First-principles data

PET-OMat-S (machine-learned potential) run on Fe3Pd2 in I4/mmm, #139 finished: formation energy = -0.02 eV per atom
GFN1-xTB (tight binding) run on Ti4CN3 in C2/m, #12, [100] axis strained uniaxially by -0.8% finished: E_strain = 0.512 meV/atom, axial stress under uniaxial loading (tensile positive) = -2.422 GPa
GGA-PBE run on MgZnO2 in P-4m2, #115 finished: formation energy = -2.04 eV per atom
GGA-PBEsol run on MgZnSi2O6 in R3, #146 finished: elastic stiffness constant C33 = 321.6 GPa, elastic stiffness constant C44 = 64.61 GPa
r²SCAN run on hexagonal Gd2O3 in P-3m1, #164 finished: formation energy = -3.69 eV per atom; vs expt.: Gd2O3 (Ia-3): formation enthalpy -1819.6 kJ/mol (298.15 K)
PBE0@PBE run on YAlO3 in R3, #146 finished: theoretical minimum direct band gap = 6.601 eV
PW91 run on CsRbMnCl4 in I4mm, #107, spin-polarized, FM (remark: doubtful: it includes the strain energy of another functional's geometry) finished: formation energy = -1.70 eV per atom
GGA-PBEsol run on Nb7Co6 mu phase, (0001) in-plane biaxial strain of +1% finished: a = 4.964 Å, c-axis lattice parameter = 25.55 Å, density = 9.172 g/cm³, average nearest-neighbor distance = 2.518 Å, minimum first-shell distance around Nb = 2.485 Å, longest Nb–X distance (X = first-shell neighbor) = 3.143 Å
GGA-PBEsol run on Hf5GaSn3 in P63/mcm, #193, [1-100] axis strained uniaxially by -1.5% finished: V/N = 20.0 Å^3/atom
GGA-PBE run on La8NiAl3 in P63mc, #186 finished: maximum local spin moment = 0.000 μB
r²SCAN run on Hf2TiVSe8 in Pm finished: net spin moment = 0.08 Bohr magnetons per atom
MEAM (force field) run on AlN, at a pressure of 10 GPa finished: V/N = 10.0 Å^3/atom; vs expt.: AlN (P63mc) at ambient pressure: volume 10.43 Å³/atom (diffraction)
SevenNet-l3i5 (machine-learned potential) run on V4AlTe8 in F-43m, #216 (remark: without LO-TO splitting) finished: highest phonon wavenumber at q = 0 (without LO–TO splitting) = 279 cm⁻¹
GFN1-xTB (tight binding) run on SnSi4Ge5 in Cm, +1.5% uniaxial strain along [010] finished: theoretical minimum direct band gap = 0.749 eV
MACE-MPA-0+D3(BJ) (machine-learned potential) run on Ge2SiP3, sheet, +3% biaxial strain in its plane finished: E_strain = 17.39 meV/atom, average in-plane stress (tensile positive) = 2.802 N/m
MEAM (force field) run on MnFe2Co in C2/m, -2.4% uniaxial strain along [100] finished: V/N = 11.6 Å^3/atom